Calculated properties

* Cd2Mg2SSeTe2 (Pmm2, No. 25): PET-OMat-S (machine-learned potential) G_VRH 14.38 GPa, Hill Young's modulus EH 38.54 GPa, Poisson's ratio (Voigt–Reuss–Hill average) 0.340, speed of sound (longitudinal, polycrystalline) 3.699 km/s, transverse wave speed cT in a polycrystalline solid 1.822 km/s, Debye temperature ΘD from the average sound velocity 194.6 K
* Zn5MgO6 (P31m, No. 157), (0001) biaxial strain, ε∥ = -2.25%, ε⊥ = 0: HSE06@PBE computed electronic band gap 3.0 eV
* Cd5Ni5Sr2 (P-6m2, No. 187): SevenNet-l3i5 (machine-learned potential) bulk modulus B 62 GPa
* ordered W0.25Mo0.75Te2 (Pm, No. 6), +0.5% [010] uniaxial strain: PBE+D3(BJ) atomic volume 24 Å³/atom
* ZnO (P42/mnm): PBE+D3(BJ) (remark: without LO-TO splitting) highest Γ-point phonon frequency 564 1/cm; vs lab value: ZnO (P63mc): highest zone-centre phonon = 551.7 cm⁻¹ (single crystal, 10 K, inelastic neutron scattering)
* AuSiAs (F-43m, No. 216): PBE atomic volume 21 Å³/atom
* Bi2STe2 (R3m, No. 160), pressure: 3 GPa: RPBE+D3 computed electronic band gap 0.5 eV; vs lab value: Bi2STe2 (R-3m) at ambient pressure: band gap = 0.22 eV (polycrystal, from the Seebeck coefficient against temperature)
* ceria (CeO2) (Fm-3m): PBE atomic volume 14 Å³/atom; vs lab value: volume = 13.19 Å³/atom (295 K, diffraction)